First-principles data

crystal	symmetry	case	method	remark	calculated lowest direct bandgap [eV]	expt.
anatase-type tin dioxide(100) surface	-	6.0 Å thin film	HSE06@PBE	-	3.043	bulk SnO2 (tetragonal, P42/mnm): band gap 3.54 eV (300 K)
B1 magnesium oxide(001) surface	-	12.6 Å thin film	PBE0@PBE	-	5.928	bulk MgO (magnesia, Fm-3m): band gap 7.8 eV
Ga2SeS	P-3m1	two-dimensional structure, 2 layers thick	HSE06@PBE	-	2.622	-
arsenic tritelluride (As2Te3)	C2/m	two-dimensional structure, 2 layers thick	PBE+D3(BJ)	-	0.581	bulk As2Te3 (monoclinic, C2/m): band gap 1.0 eV (0 K)
lead(II) bromide (PbBr2)	P42/mnm	(100) slab, 7.0 Å thin film	HSE06@PBE	doubtful: the step to a band edge, which was taken from another method's bands, may not hold here	4.058	bulk PbBr2 (Pnma): optical gap 3.97 eV (8 K, polarized reflectance)
TlScS2(11-20) surface	P63/mmc	5.7 Å thin film	DFT-r2SCAN	-	1.743	-
CuPt-ordered GaInP2(11-20) surface	-	6.1 Å thin film	DFT (LDA)	-	0.720	bulk GaInP2 (CuPt-ordered, R3m): band gap 1.8 eV (298 K, approximate, spontaneously ordered sample)
BiRbO2(001) surface	C2/c	12.6 Å thin film	DFT-PBEsol	-	1.949	-
wurtzite CdTe	P63mc	(10-10) surface, 11.9 Å film	HSE03	-	1.881	CdTe (wurtzite, P63mc): band gap 1.53 eV (nanostructure, micro-photoluminescence)
BeZn2S2Se	Imm2	(010) surface, 22.2 Å film	DFT-PBE	-	2.636	-
cadmium chloride (CdCl2)	R-3m	two-dimensional structure, 4 layers thick	HSE06@PBE	-	4.917	bulk CdCl2 (R-3m): band gap 6.4 eV (single crystal, near-normal-incidence reflectance)
Si2CGe(010) surface	Cm	6.9 Å thin film	DFT-PBEsol	doubtful: the gap is so narrow that the bands may be crossed or inverted	0.174	-
B1 quicklime(110) surface	-	6.8 Å thin film	HSE06@PBE	-	3.660	bulk CaO (Fm-3m): smallest direct gap 7.08 eV (assigned to Γ though others put the least direct gap at X, at an unstated temperature)
Sc2CSe(11-20) surface	R3m	5.7 Å thin film	PBE0	-	2.106	-
GeSiO4	Cmmm	(100) surface, 15.3 Å film	DFT-PBE	-	2.523	-
ZrCeO2S2	R3m	-	DFT-HSE06	-	2.331	-
BiSb3Te6	Pm	two-dimensional structure, 2 layers thick	LAK	-	0.552	bulk BiSb3Te6 (alloy, R-3m): band gap 0.17 eV (FTIR absorption edge)
Sc2BiN3	Immm	-	DFT-HSE06	-	1.671	-
ZrHfO4	P2/c	-	RPBE	-	4.206	-
Cd2BaP2(10-11) surface	P-3m1	10.3 Å thin film	DFT-PBE	-	0.978	bulk Cd2BaP2 (P-3m1): band gap 1.46 eV (powder, photoluminescence)
ZnMgSe2	-	slab cut parallel to the (11-20) plane, approximately 10 Å thick	DFT-PBEsol	-	2.262	-
Si3C2Ge(110) surface	C2221	4.5 Å thin film	HSE03	doubtful: the gap is so narrow that the bands may be crossed or inverted	0.265	-
B20 osmium monosilicide	-	-	DFT-HSE06	-	1.212	band gap 0.34 eV (cubic)
Bi2SSeTe	R3m	-	PBE+D3(BJ)	-	0.205	-